DFT results

NiO (Fm-3m), gap: own, wavelength: 193, period: 100, width: 30, height: 150 by r²SCAN+rVV10, with independent particles -> optical constant n of the film at a wavelength of 193 nm 1.90, imaginary refractive index k of the film at 193 nm 0.64
NdZnIn (P63/mmc) by r²SCAN -> mean atomic volume 24.5 Å3/atom
indium(I) sulfide (#166) by r²SCAN+rVV10 -> heat of formation -0.39 eV per atom
BiSc3Te2 (Immm) by r²SCAN, from the optical spectrum -> intraband plasma frequency 4.15 eV
vanadium monoboride (#62) by r²SCAN -> heat of formation -0.91 eV per atom [experiment: VB (Cmcm): formation enthalpy = -138.49 kJ/mol (298 K)]
BrClCsLi (#129) by HSE06 -> calculated minimum direct band gap 6.23 eV, calculated Eg (with SOC) 6.04 eV
Ag5Mg (100) surface (#65) by r²SCAN -> surface energy 1.01 J/m^2
MgSe3Zn2 (#44), temperature: 300 by r²SCAN -> r2SCAN-BTE phonon thermal conductivity at room temperature, maximised over all directions 14.59 W m⁻¹ K⁻¹, κL (avg., isotopically pure, 300 K, r2SCAN-BTE) 14.22 W m⁻¹ K⁻¹, 4ph scattering rate Γ_4ph normalised by the total rate for heat-carrying modes at room temperature (BTE with r2SCAN force constants) 14.1 %, mean free path above which phonons carry half of the heat at room temperature (Boltzmann transport, r²SCAN) 148.1 nm, κL along a at room temperature (BTE, r2SCAN) 13.15 W m⁻¹ K⁻¹, r2SCAN lattice thermal conductivity κL in the b direction at room temperature from the phonon Boltzmann equation 14.59 W m⁻¹ K⁻¹ [experiment: MgSe3Zn2 (alloy, P63mc): thermal conductivity = 2.287 W/(m K) (295 K, photopyroelectric calorimetry)]
SSb2Se2 (#166) by HSE06+D3 -> total magnetic moment per atom 0.00 Bohr magnetons per atom
Dy2RuTb (#62) by Meep, on r²SCAN -> contrast of the reticle's dense line/space pattern 94.1 %, mask's best-focus shift between two pitches 13.0 nm
CaPtSr3 (#8) by r²SCAN -> mass density 4.13 g/cc, energy relative to the most stable decomposition products 55 meV/atom, cohesive energy of the solid 3.07 eV per atom, density of states at the Fermi energy 0.57 per eV per atom
As4CdGe2Mg (#82), temperature: 300 by r²SCAN -> r2SCAN-BTE phonon thermal conductivity at room temperature, maximised over all directions 8.97 W m⁻¹ K⁻¹, κL (avg., isotopically pure, 300 K, r2SCAN-BTE) 8.94 W m⁻¹ K⁻¹, 4ph scattering rate Γ_4ph normalised by the total rate for heat-carrying modes at room temperature (BTE with r2SCAN force constants) 10.8 %, mean free path above which phonons carry half of the heat at room temperature (Boltzmann transport, r²SCAN) 223.3 nm, κL along a at room temperature (BTE, r2SCAN) 8.97 W m⁻¹ K⁻¹, r2SCAN lattice thermal conductivity κL in the b direction at room temperature from the phonon Boltzmann equation 8.97 W m⁻¹ K⁻¹
In2S8Zn5 (#119) by r²SCAN -> r2SCAN-BTE phonon thermal conductivity at room temperature, maximised over all directions 10.41 W m⁻¹ K⁻¹
Al2CTe (#122) by r²SCAN -> mass density 4.31 g/cc, energy relative to the most stable decomposition products 103 meV/atom, cohesive energy of the solid 4.53 eV per atom
Ga2SeSi (#122), temperature: 300, grain: 20 by Boltzmann equation in PET-MAD, on a structure that the potential relaxed and DFT didn't -> average κL at room temperature (MLIP, BTE) 10.33 W m⁻¹ K⁻¹, phonon thermal conductivity in the direction of highest conductivity at room temperature from Boltzmann transport calculations with an ML potential 10.72 W m⁻¹ K⁻¹, lowest directional lattice thermal conductivity at room temperature from the Boltzmann transport equation with a machine-learning interatomic potential 9.55 W m⁻¹ K⁻¹, κph anisotropy ratio (max/min, 300 K, MLFF + BTE) 1.12, average isotopically pure lattice thermal conductivity at room temperature (BTE, machine-learning potential) 10.53 W m⁻¹ K⁻¹, avg. phonon linewidth/frequency (300 K, BTE, ML potential) 0.90 %
Ag2HgS2Se2Sn (#5) by r²SCAN -> heat of formation -0.30 eV per atom